{"formula": "monoclinic wolframite NbScO4", "case": "substitutional Au impurity at the Sc site, substituted fraction x = 1/4", "xc": "HSE12s", "calculated width of the largest electronic gap close to EF [eV]": 2.034, "calculated HOMO-LUMO energy gap ΔEHL [eV]": 2.034, "net magnetic moment of the simulation cell (spin only) [μB]": 2, "maximum local spin moment [μB]": 1.042, "experiment": "NbScO4 (P2/c): optical gap 4.8 eV (from a fit with excitons, not a Tauc plot, at room temperature, by diffuse reflectance, on a powder)"}
{"formula": "CoCdC2O6", "sg": "#148", "case": "substitutional Cl impurity at the O site, substituted fraction x = 1/24", "xc": "HSE06", "remark": "doubtful", "calculated width of the largest electronic gap close to EF [eV]": 1.708}
{"formula": "scheelite-type VYO4", "sg": "#88", "xc": "HSE06", "calculated width of the largest electronic gap close to EF [eV]": 4.535, "calculated HOMO-LUMO energy gap ΔEHL [eV]": 4.535, "experiment": "VYO4 (I41/amd): band gap 3.7 eV (phosphor host, Eu activated)"}
{"formula": "Rh5Nb4As5", "sg": "#82", "xc": "HSE06", "calculated width of the largest electronic gap close to EF [eV]": 1.469, "calculated HOMO-LUMO energy gap ΔEHL [eV]": 1.469}
{"formula": "GeSi11", "sg": "#42", "xc": "HSE06", "calculated width of the largest electronic gap close to EF [eV]": 0.792, "calculated HOMO-LUMO energy gap ΔEHL [eV]": 0.792}
{"formula": "Zn2Cd5Se3Te4", "sg": "#160", "case": "neutral Cd-site vacancy (site 1 of 5), 42-atom host supercell", "xc": "AM05", "calculated width of the largest electronic gap close to EF [eV]": 0.679, "calculated HOMO-LUMO energy gap ΔEHL [eV]": 0.000}
{"formula": "BiSrAsO5", "sg": "#2", "case": "neutral Sr-site vacancy, 32-atom host supercell", "xc": "PBEsol", "calculated width of the largest electronic gap close to EF [eV]": 3.193, "calculated HOMO-LUMO energy gap ΔEHL [eV]": 0.000}
{"formula": "HgZnS2", "sg": "Pm", "case": "neutral S vacancy (site 6 of 6), 24-atom cell", "xc": "WC", "calculated width of the largest electronic gap close to EF [eV]": 0.847, "calculated HOMO-LUMO energy gap ΔEHL [eV]": 0.847}
{"formula": "NpLi4O5", "sg": "#87", "case": "neutral H at an interstitial site, 30-atom host supercell", "xc": "HISS", "remark": "doubtful", "calculated width of the largest electronic gap close to EF [eV]": 3.561}
{"formula": "La4Ti3O12", "sg": "R-3", "case": "Ta substituting for Ti (site 2 of 2), 1 in 6", "xc": "r2SCAN", "calculated width of the largest electronic gap close to EF [eV]": 3.384, "calculated HOMO-LUMO energy gap ΔEHL [eV]": 0.000, "experiment": "undoped La4Ti3O12 (R-3): band gap 3.9 eV (powder, diffuse reflectance)"}
{"formula": "SiO2", "sg": "Ibam", "xc": "r2SCAN+rVV10", "calculated width of the largest electronic gap close to EF [eV]": 6.429, "calculated HOMO-LUMO energy gap ΔEHL [eV]": 6.429, "experiment": "SiO2 (hexagonal, P3121): band gap 8.9 eV (direct)"}
{"formula": "Cu2InAlSSe3", "sg": "P1", "case": "neutral S vacancy, 40-atom cell", "xc": "HSE06", "calculated width of the largest electronic gap close to EF [eV]": 1.537, "calculated HOMO-LUMO energy gap ΔEHL [eV]": 1.537}
{"formula": "Pt2SnS2Se4", "sg": "#12", "case": "neutral antisite Pt on the Se sublattice (next to 3 Pt), 27-atom host supercell", "xc": "sX-LDA", "calculated width of the largest electronic gap close to EF [eV]": 0.625, "calculated HOMO-LUMO energy gap ΔEHL [eV]": 0.625}
{"formula": "La2Se3", "sg": "#11", "case": "substitutional Te impurity at the Se site (4-fold site), substituted fraction x = 1/24", "xc": "HSE06", "calculated width of the largest electronic gap close to EF [eV]": 1.311, "calculated HOMO-LUMO energy gap ΔEHL [eV]": 1.311, "experiment": "undoped La2Se3 (I-43d): band gap 2.3 eV"}
{"formula": "SnZnCu2S4", "sg": "#31", "case": "substitutional In impurity at the Zn site, substituted fraction x = 1/4", "xc": "HSE06", "remark": "doubtful", "calculated width of the largest electronic gap close to EF [eV]": 0.815}
{"formula": "TiInTlF6", "sg": "#8", "xc": "r2SCAN0", "calculated width of the largest electronic gap close to EF [eV]": 4.651, "calculated HOMO-LUMO energy gap ΔEHL [eV]": 4.651}
{"formula": "K2SiAs2", "sg": "Ibam", "case": "Ga substituting for Si, 1 in 10", "xc": "r2SCAN", "calculated width of the largest electronic gap close to EF [eV]": 1.355, "calculated HOMO-LUMO energy gap ΔEHL [eV]": 0.000}
{"formula": "MoZnInF6", "sg": "P312", "case": "neutral In interstitial, 27-atom cell", "xc": "RS-DDH", "calculated width of the largest electronic gap close to EF [eV]": 2.665, "maximum local spin moment [μB]": 1.995}
{"formula": "Rb2ZnAsH", "sg": "P21/m", "case": "Ga substituting for Zn, 1 in 6", "xc": "HSE06", "calculated width of the largest electronic gap close to EF [eV]": 1.005, "calculated HOMO-LUMO energy gap ΔEHL [eV]": 1.005, "net magnetic moment of the simulation cell (spin only) [μB]": 1, "maximum local spin moment [μB]": 0.046}
{"formula": "rutile SnO2", "sg": "P42/mnm", "case": "Se substituting for Sn, 1 in 8", "xc": "DD-r2SCANH", "calculated width of the largest electronic gap close to EF [eV]": 3.800, "calculated HOMO-LUMO energy gap ΔEHL [eV]": 3.800, "experiment": "undoped SnO2 (P42/mnm): band gap 3.64 eV"}
{"formula": "orthorhombic MgGeN2", "sg": "Pna21", "case": "Pd substituting for Ge, 1 in 8", "xc": "DD-r2SCANH", "remark": "doubtful", "calculated width of the largest electronic gap close to EF [eV]": 1.972, "experiment": "MgGeN2 (Pna21): band gap 4.28 eV (film, optical transmittance)"}
{"formula": "CaY2Se4", "sg": "Imma", "case": "Cl substituting for Se (4-fold site), 1 in 32", "xc": "PBEsol", "calculated width of the largest electronic gap close to EF [eV]": 1.042, "calculated HOMO-LUMO energy gap ΔEHL [eV]": 0.000}
{"formula": "MnLi2TeO6", "sg": "#5", "xc": "HSE06", "calculated width of the largest electronic gap close to EF [eV]": 3.888, "calculated HOMO-LUMO energy gap ΔEHL [eV]": 3.888, "maximum local spin moment [μB]": 2.735}
{"formula": "Ga2In2PAs3", "sg": "#1", "case": "substitutional Mg impurity at the In site (site 1 of 4), substituted fraction x = 1/8", "xc": "HSE06", "calculated width of the largest electronic gap close to EF [eV]": 0.853, "calculated HOMO-LUMO energy gap ΔEHL [eV]": 0.000}